- sphalerite-type CdTe, biaxial ε∥ = -2%, (110) plane: PET-OMAD-S+D3(BJ) (machine-learned potential) mean lattice thermal conductivity at 300 K 4.248 W/(m K), mean lattice thermal conductivity at 300 K with a single isotope of each element 4.321 W/(m K); vs lab value: unstrained CdTe (zincblende, F-43m): thermal conductivity 0.06 W/(cm K)
- rhombohedral LaGaO3 (R-3c), external pressure of 15 GPa: PET-OMat-S (machine-learned potential) mean lattice thermal conductivity at 300 K 4.337 W/(m K), lattice thermal conductivity across the c axis at 300 K 3.943 W/(m K), lattice thermal conductivity along the c axis at 300 K 5.125 W/(m K), mean lattice thermal conductivity at 300 K with a single isotope of each element 4.352 W/(m K)
- 2H-SnS2 (P-3m1): rVV10 (remark: doubtful: two programs disagree under rVV10) mean lattice thermal conductivity at 300 K 7.453 W/(m K), lattice thermal conductivity across the c axis at 300 K 10.20 W/(m K), lattice thermal conductivity along the c axis at 300 K 1.964 W/(m K), mean lattice thermal conductivity at 300 K with a single isotope of each element 7.573 W/(m K); vs lab value: SnS2 (P-3m1): thermal conductivity 3.45 W/(m K) (nanostructure, 16 nm, in the basal plane, 295 K, microfabricated thermoelectric measurement platform)
- Ag1 Al1 Se2 (P-4m2): PET-MAD-S 1.6 (machine-learned potential) mean lattice thermal conductivity at 300 K 2.352 W/(m K), lattice thermal conductivity across the c axis at 300 K 2.644 W/(m K), lattice thermal conductivity along the c axis at 300 K 1.768 W/(m K), mean lattice thermal conductivity at 300 K with a single isotope of each element 2.367 W/(m K)
- zincblende AlAs (F-43m), biaxial ε∥ = -0.75%, (110) plane: PET-OMat-S (machine-learned potential) mean lattice thermal conductivity at 300 K 75.92 W/(m K), mean lattice thermal conductivity at 300 K with a single isotope of each element 75.92 W/(m K); vs lab value: unstrained AlAs (F-43m): thermal conductivity 84 W/(m K) (bulk, approximate value)
- C1 Cd1 N2 (R-3m), -0.75% [1-100] uniaxial strain: PET-OMat-S (machine-learned potential) mean lattice thermal conductivity at 300 K 4.454 W/(m K), lattice thermal conductivity across the c axis at 300 K 3.855 W/(m K), lattice thermal conductivity along the c axis at 300 K 5.654 W/(m K), mean lattice thermal conductivity at 300 K with a single isotope of each element 4.478 W/(m K)
- Al1 P1 S4 (I-4), biaxial ε∥ = +1%, (001) plane: PET-OMat-S (machine-learned potential) mean lattice thermal conductivity at 300 K 7.671 W/(m K), lattice thermal conductivity across the c axis at 300 K 7.655 W/(m K), lattice thermal conductivity along the c axis at 300 K 7.702 W/(m K), mean lattice thermal conductivity at 300 K with a single isotope of each element 7.727 W/(m K)
- B1 Ga2 N2 P1 (Imm2), +2% [001] uniaxial strain: PET-MAD-S 1.6 (machine-learned potential) mean lattice thermal conductivity at 300 K 70.75 W/(m K), mean lattice thermal conductivity at 300 K with a single isotope of each element 76.02 W/(m K)
- ordered Cd0.25Hg0.25Zn0.5Te (R3m): PET-MAD-S 1.6+D3(BJ) (machine-learned potential) mean lattice thermal conductivity at 300 K 2.044 W/(m K), lattice thermal conductivity across the c axis at 300 K 2.560 W/(m K), lattice thermal conductivity along the c axis at 300 K 1.012 W/(m K), mean lattice thermal conductivity at 300 K with a single isotope of each element 2.080 W/(m K)
- tetragonal LaVO4: DFT-PBEsol mean lattice thermal conductivity at 300 K 7.699 W/(m K), lattice thermal conductivity across the c axis at 300 K 6.813 W/(m K), lattice thermal conductivity along the c axis at 300 K 9.471 W/(m K), mean lattice thermal conductivity at 300 K with a single isotope of each element 7.705 W/(m K)
- α-Ga2O3 (R-3c), +1% biaxial strain in the (10-10) plane: PET-OMAD-S (machine-learned potential) mean lattice thermal conductivity at 300 K 11.91 W/(m K), lattice thermal conductivity across the c axis at 300 K 10.98 W/(m K), lattice thermal conductivity along the c axis at 300 K 13.77 W/(m K), mean lattice thermal conductivity at 300 K with a single isotope of each element 11.99 W/(m K); vs lab value: unstrained Ga2O3 (β, C2/m): thermal conductivity 0.2 W/(cm K), thermal conductivity 21 W/(m K)
- K2NiF4-type K2ZnF4: PET-MAD-S 1.6 (machine-learned potential) mean lattice thermal conductivity at 300 K 2.144 W/(m K), lattice thermal conductivity across the c axis at 300 K 2.337 W/(m K), lattice thermal conductivity along the c axis at 300 K 1.759 W/(m K), mean lattice thermal conductivity at 300 K with a single isotope of each element 2.148 W/(m K)
- wurtzite BeO (P63mc): PET-OMat-S (machine-learned potential) mean lattice thermal conductivity at 300 K 297.5 W/(m K), lattice thermal conductivity across the c axis at 300 K 298.0 W/(m K), lattice thermal conductivity along the c axis at 300 K 296.4 W/(m K), mean lattice thermal conductivity at 300 K with a single isotope of each element 303.3 W/(m K); vs lab value: thermal conductivity 250 W/(m K) (substrate), thermal conductivity 370 W/(m K) (bromellite, in the basal plane)
- ordered MgSe0.5Te0.5 (I-42d): PET-OMat-S (machine-learned potential) mean lattice thermal conductivity at 300 K 8.847 W/(m K), lattice thermal conductivity across the c axis at 300 K 9.005 W/(m K), lattice thermal conductivity along the c axis at 300 K 8.532 W/(m K), mean lattice thermal conductivity at 300 K with a single isotope of each element 9.159 W/(m K)
- TiO2(H): PET-OMat-S (machine-learned potential) mean lattice thermal conductivity at 300 K 4.443 W/(m K), lattice thermal conductivity across the c axis at 300 K 3.300 W/(m K), lattice thermal conductivity along the c axis at 300 K 6.728 W/(m K), mean lattice thermal conductivity at 300 K with a single isotope of each element 4.451 W/(m K); vs lab value: TiO2 (P42/mnm): thermal conductivity 6.5 W/(m K) (in the basal plane, 295 K, time-domain thermoreflectance); TiO2 (phase not stated): thermal conductivity 3.4 W/(m K) (ceramic, commercial substrate); TiO2 (rutile, P42/mnm): thermal conductivity 9.67 W/(m K) (along c, 298 K)
- beta-SrCN2: DFT-PBEsol mean lattice thermal conductivity at 300 K 8.184 W/(m K), lattice thermal conductivity across the c axis at 300 K 7.764 W/(m K), lattice thermal conductivity along the c axis at 300 K 9.025 W/(m K), mean lattice thermal conductivity at 300 K with a single isotope of each element 8.208 W/(m K)
- Mg2 O3 Zn1 (I4/mmm): PET-OMAD-S (machine-learned potential) mean lattice thermal conductivity at 300 K 14.11 W/(m K), lattice thermal conductivity across the c axis at 300 K 15.90 W/(m K), lattice thermal conductivity along the c axis at 300 K 10.52 W/(m K), mean lattice thermal conductivity at 300 K with a single isotope of each element 14.54 W/(m K)
- Sn2HfSiO8 (C2/m): DFT-PBEsol (remark: doubtful) mean lattice thermal conductivity at 300 K 7.530 W/(m K), mean lattice thermal conductivity at 300 K with a single isotope of each element 7.598 W/(m K)
- hexagonal HgO: PET-MAD-S 1.6+D3(BJ) (machine-learned potential) mean lattice thermal conductivity at 300 K 2.317 W/(m K), lattice thermal conductivity across the c axis at 300 K 2.096 W/(m K), lattice thermal conductivity along the c axis at 300 K 2.760 W/(m K), mean lattice thermal conductivity at 300 K with a single isotope of each element 2.329 W/(m K)
- SnSi3 (P-4m2): PET-OMAD-S (machine-learned potential) mean lattice thermal conductivity at 300 K 38.88 W/(m K), lattice thermal conductivity across the c axis at 300 K 42.71 W/(m K), lattice thermal conductivity along the c axis at 300 K 31.20 W/(m K), mean lattice thermal conductivity at 300 K with a single isotope of each element 43.01 W/(m K)
- ordered Sc0.25Al0.75N (P3m1), biaxial ε∥ = +0.5%, (0001) plane: PET-MAD-S 1.6 (machine-learned potential) mean lattice thermal conductivity at 300 K 84.76 W/(m K), lattice thermal conductivity across the c axis at 300 K 106.8 W/(m K), lattice thermal conductivity along the c axis at 300 K 40.60 W/(m K), mean lattice thermal conductivity at 300 K with a single isotope of each element 84.82 W/(m K)
- ordered Cd0.75Zn0.25S0.5Te0.5 (R3m): PET-OMAD-S (machine-learned potential) mean lattice thermal conductivity at 300 K 3.370 W/(m K), lattice thermal conductivity across the c axis at 300 K 4.106 W/(m K), lattice thermal conductivity along the c axis at 300 K 1.898 W/(m K), mean lattice thermal conductivity at 300 K with a single isotope of each element 3.438 W/(m K)
- ordered MgTe0.5S0.5 (P-4m2): DFT-PBEsol mean lattice thermal conductivity at 300 K 9.862 W/(m K), lattice thermal conductivity across the c axis at 300 K 11.17 W/(m K), lattice thermal conductivity along the c axis at 300 K 7.251 W/(m K), mean lattice thermal conductivity at 300 K with a single isotope of each element 10.34 W/(m K)
- Al1 N1 (P42/mnm), biaxial ε∥ = -2%, (110) plane: PET-MAD-S 1.6+D3(BJ) (machine-learned potential) mean lattice thermal conductivity at 300 K 239.7 W/(m K), lattice thermal conductivity across the c axis at 300 K 205.9 W/(m K), lattice thermal conductivity along the c axis at 300 K 307.4 W/(m K), mean lattice thermal conductivity at 300 K with a single isotope of each element 240.0 W/(m K); vs lab value: unstrained Al1 N1 (P63mc): thermal conductivity 170 W/(m K) (packaging ceramic); unstrained Al1 N1 (phase not stated): thermal conductivity 180 W/(m K) (ceramic, sintered with 8% Y2O3, yttrium aluminate second phase); unstrained Al1 N1 (wurtzite, P63mc): thermal conductivity 2.85 W/(cm K) (300 K, highest measured value)
- ordered Mg0.5Hg0.5Se (R3m): DFT-r2SCAN (remark: doubtful) mean lattice thermal conductivity at 300 K 2.069 W/(m K), lattice thermal conductivity along the c axis at 300 K 1.318 W/(m K), mean lattice thermal conductivity at 300 K with a single isotope of each element 2.101 W/(m K)
- Al1 B3 N4 (P-4m2), -1.5% [110] uniaxial strain: PET-OMat-S (machine-learned potential) mean lattice thermal conductivity at 300 K 200.6 W/(m K), lattice thermal conductivity across the c axis at 300 K 236.1 W/(m K), lattice thermal conductivity along the c axis at 300 K 129.5 W/(m K), mean lattice thermal conductivity at 300 K with a single isotope of each element 223.8 W/(m K)
- fluorite CdF2 (Fm-3m): DFT-r2SCAN (remark: doubtful: two programs disagree under PBEsol) mean lattice thermal conductivity at 300 K 5.068 W/(m K), mean lattice thermal conductivity at 300 K with a single isotope of each element 5.086 W/(m K); vs lab value: thermal conductivity 4.3 W/(m K) (300 K)
- Al2 As3 Ga1 (P3m1): PET-MAD-S 1.6 (machine-learned potential) mean lattice thermal conductivity at 300 K 43.82 W/(m K), lattice thermal conductivity across the c axis at 300 K 48.18 W/(m K), lattice thermal conductivity along the c axis at 300 K 35.09 W/(m K), mean lattice thermal conductivity at 300 K with a single isotope of each element 44.37 W/(m K)
- SrCaTe2 (R3m): PET-MAD-S 1.6+D3(BJ) (machine-learned potential) mean lattice thermal conductivity at 300 K 4.303 W/(m K), lattice thermal conductivity across the c axis at 300 K 4.056 W/(m K), lattice thermal conductivity along the c axis at 300 K 4.798 W/(m K), mean lattice thermal conductivity at 300 K with a single isotope of each element 4.403 W/(m K)
- t-HfO2, biaxial ε∥ = -3.6%, (001) plane: DFT-r2SCAN (remark: doubtful: two programs disagree under PBEsol) mean lattice thermal conductivity at 300 K 8.363 W/(m K), lattice thermal conductivity across the c axis at 300 K 9.649 W/(m K), mean lattice thermal conductivity at 300 K with a single isotope of each element 8.378 W/(m K); vs lab value: unstrained HfO2 (monoclinic, P21/c): thermal conductivity 1.14 W/(m K); unstrained HfO2 (phase not stated): thermal conductivity 1.14 W/(m K) (298 to 698 K)
- N1 O1 P1 (Cc), biaxial ε∥ = -1.5%, (001) plane: PET-OMAD-S (machine-learned potential) mean lattice thermal conductivity at 300 K 41.16 W/(m K), mean lattice thermal conductivity at 300 K with a single isotope of each element 41.20 W/(m K)
- Al2 In1 P3 (I-4m2): PET-OMat-S (machine-learned potential) mean lattice thermal conductivity at 300 K 29.89 W/(m K), lattice thermal conductivity across the c axis at 300 K 35.26 W/(m K), mean lattice thermal conductivity at 300 K with a single isotope of each element 29.95 W/(m K)